Q: What does PET-OMAD-S (machine-learned potential) give for the scandium gallium nitride Sc2GaN3 (P2_1/m)?
A: The formation energy per atom is -1.43 eV/atom.

Q: What does HSE06 hybrid DFT give for intermetallic MgRh2In (P4/mmm)?
A: The C13 is 111.1 GPa, the C33 is 249.0 GPa, the C44 is 94.94 GPa, the Poisson's ratio from the Hill-averaged bulk and shear moduli is 0.274, the vL (polycrystal) is 5.343 km/s and the transverse elastic wave velocity in the polycrystal is 2.979 km/s.

Q: What does WC give for Ba2GaO3Cl (P4/nmm)?
A: The conduction-band effective mass is 0.35 mₑ.

Task: estimate the DFT (PBEsol) result for the lanthanum copper tin sulfide LaCuSnS3 (P2_1/m).
Answer: cell length a 4.035 Å, unit-cell parameter b 10.78 Å, unit-cell parameter c 6.597 Å, D_calc 5.071 g/cm^3, avg. NN distance rNN 2.466 Å and lattice parameter β (conventional cell) 107.7 degrees

Task: estimate the PET-MAD-S 1.6 (machine-learned potential) result for the tungsten vanadium nitride WVN2 (P-6).
Answer: compression modulus 316 GPa

Task: estimate the DFT (PBEsol) result for Ga3AlP2N2 (Cmm2).
Answer: formation energy per atom -0.40 eV/atom

Q: What does r2SCAN meta-GGA give for Ca6AgAuAl4 (I4/mmm) (on the lattice of Ca6AgAuIn4) (remark: without LO-TO splitting)?
A: The highest phonon wavenumber at q = 0 (without LO–TO splitting) is 210 1/cm.

Task: estimate the r2SCAN meta-GGA result for intermetallic Au5Cu (P4/mmm).
Answer: room-temperature resistivity 3.3 μΩ cm

Task: estimate the HSE06 hybrid DFT result for Na2LiRhH6 (P-3m1) (+0.8% biaxial strain in the (0001) plane).
Answer: strain along the (0001) plane normal 0.139 %

Task: estimate the DFT (PBEsol) result for BaSrFe2O6 (Fm-3m).
Answer: softest optical mode frequency at q = 0 (negative if unstable) 137.8 1/cm

Task: estimate the rev-vdW-DF2 result for intermetallic Pt2Pd2In (Immm).
Answer: near-Fermi-level density of states (DOS, window half-width ≈ 0.2 eV) 0.840 states/eV per atom

Q: What does MACE-MPA-0 (machine-learned potential) give for Nb4N2PAs (P-6m2)?
A: The cell volume per atom is 13.5 Å^3/atom.

Q: What does WC give for Ba2SrO3 (Immm) (remark: doubtful: it includes the strain energy of another functional's geometry)?
A: The formation energy per atom is -2.62 eV/atom.

Q: What does PBE0 give for In5P3As2 (I-4m2)?
A: The calculated minimum direct energy gap is 1.355 eV.
In the lab, In5P3As2 (alloy, F-43m) shows a band gap of 0.93 eV (film, 4 K, photoluminescence).

Q: What does r2SCAN+SOC give for LiSi2P3 (Imm2)?
A: The formation energy per atom is -0.37 eV/atom.

Q: What does SevenNet-l3i5 (machine-learned potential) give for HfMo2C3 (P-3m1)?
A: The C44 is 170.8 GPa, the Poisson's ratio from the Hill-averaged bulk and shear moduli is 0.324, the vL (polycrystal) is 6.913 km/s, the transverse elastic wave velocity in the polycrystal is 3.524 km/s and the Debye temperature (elastic) is 527.4 K.